DFT results

| formula | space group | system | method | remark | result | experiment |
|---|---|---|---|---|---|---|
| Ba1 O6 Pb1 Ti2 | Amm2 | +2.4% [010] uniaxial strain | PET-OMAD-S (machine-learned potential) | - | atomic volume 12.8 Å³ per atom | - |
| F6 Li1 Na1 Ti1 | P312 | - | HSE06+BSE | - | electron–hole binding energy of the lowest direct excitonic state 3.571 eV; lowest bright exciton energy 4.221 eV; n(589 nm) with excitonic effects 1.640 | - |
| C₂₈H₁₆N₂ | C2/c | at a pressure of 6 GPa | vdW-DF3-opt2 | - | atomic volume 7.9 Å³ per atom | C28H16N2 (C2/c) at ambient pressure: volume 10.38 Å³/atom (190 K, diffraction) |
| Ag2 Mg1 Se1 Sn1 Te3 | Amm2 | Cm-type order, 42% pairs of dissimilar atoms | HSE06 | - | calculated electronic band gap 0.56 eV | - |
| ordered SnSe₀.₂Te₀.₈ | R-3m | - | PBEsol | - | calculated electronic band gap 0.00 eV | - |
| B1 Ga1 N2 | P-6m2 | - | rev-vdW-DF2 | - | atomic volume 12.4 Å³ per atom | - |
| NaLiTa2O6 | R3 | R3 order with 100% unlike pairs | SevenNet-l3i5+D3(BJ) (machine-learned potential) | - | atomic volume 11.4 Å³ per atom | - |
| Co1 Rh4 | I4/m | - | optB88-vdW | - | calculated electronic band gap 0.00 eV | - |
| Hg3 Pb1 Te4 | Pm | - | PBEsol | doubtful: a label or description may not fit the structure that was computed | calculated electronic band gap 0.00 eV | - |
| Ag1 Fe1 Pt6 | P4/mmm | - | PBEsol | - | spin polarisation in the vicinity of the Fermi level -12.32 %; maximum local spin moment 3.166 μ_B; element-resolved orbital moment for the most magnetic element 0.048 μ_B | - |
| La1 P1 Ru2 Si1 | I4mm | - | HSE06 | doubtful: it includes the strain energy of another functional's geometry | formation energy from the elements -1.19 eV atom⁻¹ | - |
| Hf5NbC3 | P31m | - | PET-OMAD-S (machine-learned potential) | - | atomic volume 15.7 Å³ per atom | - |
| Ga1 In5 P3 Sb3 | P3m1 | - | MACE-MPA-0 (machine-learned potential) | - | formation energy from the elements -0.12 eV atom⁻¹ | - |
| Nb6 Ti2 Zr1 | C2/m | - | r2SCAN | without LO-TO splitting | highest Γ-point phonon frequency 204 cm^-1 | - |
| KAuSe2O8 | P-1 | - | HSE06 | doubtful | hole effective mass (harmonic mean over directions) 4.472 m_0 | - |
| Sn2GeSiO8 | I-4 | - | r2SCAN | doubtful: the result may have an error that comes from the set-up or the analysis | average distance from the Sn site to its first coordination shell 2.148 angstrom | - |
| Ge2 Y1 | I4/mmm | - | MS2 | - | density of electronic states g(E) within roughly 0.2 eV on either side of the Fermi level 0.657 states/eV per atom; mean carrier speed at the Fermi energy 5.109 10⁵ m/s; total energy with respect to the AlB₂ structure type 115.9 meV per atom | - |
| Al2 Ca1 Po4 | I422 | - | r2SCAN | - | hole effective mass (harmonic mean over directions) 0.207 m_0 | - |
| ordered LiBa₀.₅Sr₀.₂₅Ca₀.₂₅P | C2/m | -0.75% [100] uniaxial strain | PBEsol | doubtful | electron effective mass 0.43 m_0 | - |
| Pd1 V3 | Pm-3m | - | AM05 | - | density of electronic states g(E) within roughly 0.2 eV on either side of the Fermi level 1.605 states/eV per atom; mean carrier speed at the Fermi energy 2.764 10⁵ m/s | - |
| Mg1 S4 Ta2 | Imm2 | at a pressure of 16 GPa | HSE06 | - | calculated min. direct gap 0.900 eV | - |
| S6 Ta1 Ti1 W1 | Cm | - | rev-vdW-DF2 | - | formation energy from the elements -1.14 eV atom⁻¹ | - |
| Ag2 Ni1 O4 Pb1 | P2/m | at the lattice parameters of Na₂NiPbO₄ | r2SCAN | - | magnetic moment per atom 0.24 μ_B/atom | - |
| bismuth telluride (Bi₂Te₃) | P-3m1 | ε_biax = -2% in the (0001) plane | HSE06+D3 | - | lattice parameter a 4.277 angstrom; lattice parameter c 10.94 angstrom; ρ_calc 7.671 g cm⁻³; avg. NN distance rNN 3.065 angstrom; shortest center-to-vertex distance in the Te coordination polyhedron 3.024 angstrom; longest Te–neighbour distance in the first coordination sphere 3.227 angstrom | unstrained Bi2Te3 (rhombohedral, R-3m): density 7.7 g/cm³ (293 K) |